- barium strontium telluride (BaSrTe<sub>2</sub>) (R-3m): G0W0 with spin-orbit coupling computed band gap 2.82 eV
- silicon disulfide (C2): DD-r²SCANH computed band gap 4.44 eV
- K2BeH4 (P21/m): HSE06 computed band gap 5.75 eV
- lanthanum rhodium germanide (LaRh<sub>2</sub>Ge<sub>2</sub>) (I4/mmm): r2SCAN computed band gap 0.00 eV
- Nb-Ru-Cu-Sn compound Nb<sub>3</sub>Ru<sub>2</sub>CuSn<sub>3</sub> (Cc): r2SCAN computed band gap 0.66 eV
- Lu3BiV4O16 (P-4m2): HSE06 computed band gap 3.72 eV
- beryllium gallium sulfide (Be<sub>2</sub>Ga<sub>2</sub>S<sub>5</sub>) (P-4): r²SCAN+rVV10 computed band gap 3.16 eV
- AlTeI (Pnnm): HSE06 computed band gap 3.06 eV
- strontium bismuth gallium oxide (Sr<sub>2</sub>BiGaO<sub>6</sub>) (R-3): HSE06 computed band gap 1.83 eV
- BaTa2O6 (Amm2): HSE06 computed band gap 3.84 eV; vs lab value: BaTa2O6 (orthorhombic): band gap 4.1 eV
- praseodymium magnesium germanide (PrMgGe) (P4/nmm): r2SCAN (remark: 4f levels left out) computed band gap 0.00 eV
- Pb(AsF6)F3 (P-1): optB86b-vdW computed band gap 1.36 eV
- RhSb (Pnma): PBEsol computed band gap 0.00 eV
- B<sub>4</sub>O<sub>5</sub>S (P1): DD-r²SCANH computed band gap 8.08 eV
- Cd2V2O7 (C2/m): HSE06 computed band gap 3.96 eV
- tetragonal scheelite BiVO4 (I41/a): HSE06 computed band gap 3.24 eV
- gold aluminum sulfide (AuAlS<sub>2</sub>) (I-42d): HSE06 computed band gap 1.91 eV
- chromium titanium oxide (CrTiO<sub>5</sub>) (P4/n), start: r²SCAN: GW (G0W0 from r²SCAN) computed band gap 2.85 eV
- Ag2TeCl6 (P-31m): HSE06 computed band gap 2.34 eV
- PbAsO<sub>3</sub>Cl (P-3): HSE06+D3 computed band gap 3.77 eV
- MgCu<sub>2</sub>GeO<sub>4</sub> (C2/c): DD-r²SCANH with spin-orbit coupling computed band gap 3.11 eV
- magnesium gallium selenide (R-3m): HSE06+D3 computed band gap 1.37 eV; vs lab value: band gap 2.2 eV (290 K, optical absorption)
- Mg<sub>2</sub>SeS (P4/mmm): HSE06 computed band gap 3.10 eV
- magnesium copper arsenide (Mg<sub>4</sub>Cu<sub>3</sub>As<sub>4</sub>) (P-42m): r2SCAN computed band gap 0.00 eV
- calcium palladium antimonide (Ca<sub>3</sub>Pd<sub>13</sub>Sb<sub>2</sub>) (P4/mmm): r2SCAN computed band gap 0.00 eV
- sodium silicide (C2/c): HSE06 computed band gap 1.68 eV
- B2 CdY: PBE computed band gap 0.00 eV
- MgYGeH (P-6m2): r2SCAN computed band gap 0.69 eV
- thallium oxychloride (Pmmn): DD-r²SCANH with spin-orbit coupling computed band gap 2.63 eV
- strontium yttrium tantalate (P2<sub>1</sub>/c): r2SCAN computed band gap 4.43 eV; vs lab value: optical gap 4.7 eV (at room temperature, from the onset of optical absorption)
- InGeTaO<sub>6</sub> (P312): DD-r²SCANH with spin-orbit coupling computed band gap 5.37 eV
- ZnBa<sub>3</sub>ON<sub>2</sub> (P4/mmm): HSE06 computed band gap 1.25 eV